Simulation summary

Task: estimate the r2SCAN meta-GGA result for Sc6CrIr5 (space group Immm) (at 3 GPa).
Answer: magnetic moment 0.27 μB per atom

Task: estimate the r2SCAN meta-GGA result for monoclinic Mg2Zn5S5Se2 (space group Cm).
Answer: electron effective mass 0.20 electron masses

Q: What does r2SCAN meta-GGA give for Ir2Cu3Al3 (space group P3m1) (+1% biaxial strain in the (0001) plane)?
A: The volume is 14.5 Å³ per atom.

Q: What does DFT (PBEsol) give for NbMoRu2Co2 (space group Cm)?
A: The density of states within about 0.4 eV of the Fermi level is 1.060 states/eV per atom.

Q: What does SCAN give for rhombohedral Sc3InO6 (space group R3) (on the lattice of Sc3VO6)?
A: The theoretical band gap is 4.89 eV.

Task: estimate the DFT (PBEsol) result for Ni3Ir4 (space group I4/mmm).
Answer: volume 12.6 Å³ per atom

Q: What does rVV10 give for triclinic C9H5N (space group P-1) (at 1.5 GPa)?
A: The lowest optical phonon at the zone centre (negative if imaginary) is 37.90 cm⁻¹.

Task: estimate the N12-SX result for a free-standing 2D crystal of AlB3N2P2 (remark: doubtful).
Answer: ionization energy 5.87 eV

Task: estimate the DFT (PBEsol) result for Au5Zn4Ge (space group P4/mmm) (at 8 GPa).
Answer: change in volume -5.098 %

Task: estimate the DFT (PBEsol) result for rock-salt NaCl (space group Fm-3m) (+2.25% biaxial strain in the (110) plane, other dimensions held).
Answer: static dielectric constant 6.8
Experimentally, unstrained NaCl (rocksalt, Fm-3m) has a static permittivity of 5.9 (at 1 kHz).

Q: What does PET-OMat-S (machine-learned potential) give for Ti5Ta (space group Amm2)?
A: The bulk modulus is 116 GPa.

Q: What does r2SCAN+rVV10 give for monoclinic C2H9N4O4P (space group Cc)?
A: The volume is 8.8 Å³ per atom.
Experiment gives it a volume of 9.31 Å³/atom (293 K, diffraction).

Task: estimate the HSE06 hybrid DFT result for tetragonal ScAl2Ga2N5 (space group I-4m2) (+1% biaxial strain in the (001) plane, other dimensions held).
Answer: mean distance to the nearest neighbour 1.950 Å, shortest distance from Sc to its first shell of neighbours 2.080 Å and longest distance from Sc to its first shell of neighbours 2.080 Å

Task: estimate the LAK result for Ag2CuPO4 (space group P1) (remark: doubtful: it includes the strain energy of another functional's geometry).
Answer: formation energy -1.41 eV per atom

Q: What does MS1 give for TaP2 (space group P6/mmm)?
A: The density of states within about 0.2 eV of the Fermi level is 0.614 states/eV per atom and the mean Fermi velocity is 7.235 10⁵ m/s.

Q: What does LAK give for trigonal CV2 (space group P-3m1)?
A: The density of states within about 0.2 eV of the Fermi level is 0.403 states/eV per atom and the mean Fermi velocity is 2.529 10⁵ m/s.